Computed values

GGA-PBE run on wurtzite InN (P6₃mc) finished: mean atomic volume = 16.1 Å³ per atom [measured: volume = 15.39 Å³/atom (diffraction)]